Simulation summary

| Crystal | Symmetry | Case | Theory | Result | experiment |
|---|---|---|---|---|---|
| LaPdAs | P63/mmc | (10-13) slab | r2SCAN+rVV10 | surface energy 1.40 J/m² | - |
| MnP-type iridium monosilicide | Pnma | (011) slab | learned potential, on a structure that it relaxed and DFT didn't | adsorption energy of H by a learned potential, on a structure that it relaxed and DFT didn't -0.49 eV; adsorption energy of O by a learned potential, on a structure that it relaxed and DFT didn't 0.37 eV; adsorption energy of H less that of O by a learned potential, on a structure that it relaxed and DFT didn't -0.86 eV | - |
| YbGa5 | I4/mmm | (105) slab | r2SCAN+rVV10 | surface energy 0.98 J/m² | - |
| F–Si(NH)–O–Si–OCH3 dimers | - | - | GGA-PBE | strain and crowding energy 0.58 eV per dimer; ionisation energy 4.52 eV | - |
| SrRhGa | P4/nmm | - | PBEsol, harmonic | lowest optical phonon at Γ (negative if imaginary) by PBEsol 93 cm⁻¹; highest phonon at Γ without the LO shift by PBEsol 233 cm⁻¹; lowest phonon among the waves that double the cell (negative if imaginary) by PBEsol 32 cm⁻¹; most imaginary phonon (negative, or 0 if there is none) by PBEsol 0 cm⁻¹; top of the phonon spectrum by PBEsol 233 cm⁻¹; mean phonon frequency by PBEsol 138 cm⁻¹ | - |
| 1 µm of Al4As3Sb, doped to 1e15 cm⁻³ | - | - | diode avalanche simulation with ionisation coefficients from HSE06-matched PBE bands and PBE phonons | breakdown voltage 45.3 V | - |
| B2 LuIr | - | (110) slab | GGA-PBE | surface energy 1.60 J/m² | - |
| Si: the Si(001) surface with 1 B, 2 P and 1 H added, structure d113ac | - | - | PBEsol | energy from the start -1.85 eV | - |
| cotunnite-type barium chlorobromide | - | - | r2SCAN+rVV10 | volume 30.8 Å³ per atom | - |
| PbAs2O6 | P63/mcm | - | DD-r2SCANH with spin-orbit coupling | calculated band gap 4.75 eV | - |
| Sr13Ti12GeO39 | R-3 | - | r²SCAN | formation energy -3.38 eV per atom | - |
| Cs2SnF6 | P-3m1 | - | r²SCAN | volume 19.2 Å³ per atom | - |
| hcp Y | P63/mmc | (10-11) surface | GGA-PBE | work function 3.13 eV | Y (P63/mmc): work function = 3.1 eV (photoelectric measurement) |
| NaBaI3 | R-3 | - | r2SCAN+U ΔSCF, scaled to measurement | estimated energy of Eu²⁺'s lowest 4f-5d absorption 3.00 eV | - |
| ErNiBi2 | P4/nmm | - | r²SCAN | density 11.35 g/cm³; energy above competing phases 105 meV/atom; states at Fermi level 0.55 per eV per atom | - |
| TiAsSeS | P-3m1 | - | r²SCAN | formation energy -1.05 eV per atom | - |